Experiment gives NbN (P-6m2) a volume of 10.44 Å³/atom (diffraction). Within DFT-r2SCAN, WC-type NbN is found to have a V/N of 10.9 Å³/atom.
BaSrPtCl (P2_1/m, No. 11) was studied in DFT-r2SCAN, where its V/N equals 30.9 Å³/atom.
LiTlCl2 (Cmcm, No. 63) (+1.5% (010) biaxial strain) was studied in DFT-PBEsol, where its V/N equals 25.1 Å³/atom.
wurtzite BeSe (P6_3mc, No. 186) (+1.5% (11-20) biaxial strain) was studied in PET-OMat-S (machine-learned potential), where its V/N equals 17.8 Å³/atom.
Within DFT (LDA), YScZn2 (P4/mmm, No. 123) is found to have a V/N of 19.1 Å³/atom.
Within DFT (LDA), KNaAg2C4N4 (P2/m) (at 6 GPa) is found to have a V/N of 13.7 Å³/atom.
Within PET-MAD-S 1.6+D3(BJ) (machine-learned potential), YAl3N4 (R3m, No. 160) is found to have a V/N of 12.1 Å³/atom.
Within SevenNet-0 (machine-learned potential), Au3Cu2 (Immm, No. 71) (remark: doubtful: it relaxed to a cell whose proportions differ from the given one's by over 8%) is found to have a V/N of 15.7 Å³/atom.
Within DFT-r2SCAN, Ta5Mo3 (Im-3m, No. 229) is found to have a V/N of 17.0 Å³/atom.
Tl2CdSnTe4 (I-42m) was studied in PET-OMAD-S (machine-learned potential), where its V/N equals 40.6 Å³/atom.
Sc2PdAg (Fm-3m, No. 225) was studied in DFT (LDA), where its V/N equals 17.7 Å³/atom.
Within DFT-PBEsol, Ta4CP (C2/m, No. 12) is found to have a V/N of 15.3 Å³/atom.
Y2VAsO8 (I-4m2, No. 119) was studied in DFT-PBEsol, where its V/N equals 13.1 Å³/atom.
BeHgZnTe3 (Imm2, No. 44) was studied in DFT-PBEsol, where its V/N equals 27.8 Å³/atom.
ordered AlP0.5Sb0.5 (R3m, No. 160) (+1.2% (0001) biaxial strain) was studied in DFT-PBEsol, where its V/N equals 24.9 Å³/atom.
Within DFT-r2SCAN, V2AlC MAX phase (-1% (11-20) biaxial strain) is found to have a V/N of 11.7 Å³/atom.
CaLi2As2 (P-3m1, No. 164) was studied in MACE-MPA-0 (machine-learned potential), where its V/N equals 21.2 Å³/atom.
Within rVV10, SnIn4Se7 (P-3m1, No. 164) is found to have a V/N of 26.8 Å³/atom.
Mg3La3AlGa2Si3 (C2) was studied in r²SCAN+SOC, where its V/N equals 23.7 Å³/atom.
Within HSE06+D3(BJ), CN2OS2 (P2_12_12_1, No. 19) (at 1 GPa) is found to have a V/N of 16.3 Å³/atom.
Experiment gives BaAu2Sn2 (P4/nmm) a volume of 25.76 Å³/atom (273 K, diffraction). BaAu2Sn2 (P2_1/m, No. 11) was studied in DFT-HSE06, where its V/N equals 26.3 Å³/atom.
Within DFT-r2SCAN, Be2Mg2STe3 (Pmm2) is found to have a V/N of 25.2 Å³/atom.
Within DFT (LDA), BTe (P-3m1, No. 164) is found to have a V/N of 20.2 Å³/atom.
Ta2ZrGe6 (C222, No. 21) was studied in DFT-PBEsol, where its V/N equals 16.3 Å³/atom.
Within DFT (LDA), TlMgScI2Br4 (C2, No. 5) (remark: doubtful: it relaxed to a cell whose proportions differ from the given one's by over 8%) is found to have a V/N of 31.1 Å³/atom.
Measurements on Bi2CuO4 (P4/ncc) find a volume of 15.03 Å³/atom (290 K, diffraction). kusachiite (Bi2CuO4) was studied in DFT-r2SCAN (remark: not the ground state), where its V/N equals 15.1 Å³/atom.
Within DFT-r2SCAN, BeHg2ZnTe4 (Pmm2, No. 25) is found to have a V/N of 30.2 Å³/atom.
Within DFT-r2SCAN, CuAu2AgIn (P3m1, No. 156) is found to have a V/N of 18.7 Å³/atom.
Within Stillinger-Weber (force field), ordered CdS0.8Se0.2 (R3m, No. 160) is found to have a V/N of 25.4 Å³/atom.
Ti5Ni3 (P4/mmm) was studied in DFT-PBEsol, where its V/N equals 13.9 Å³/atom.
As measured, AlN (P63mc) has a volume of 10.43 Å³/atom (diffraction). AlN (P4_2/mnm, No. 136) was studied in DFT (LDA), where its V/N equals 10.7 Å³/atom.
CaYC4 (Cmmm, No. 65) (+3% uniaxial deformation along [001]) was studied in DFT-PBEsol, where its V/N equals 14.4 Å³/atom.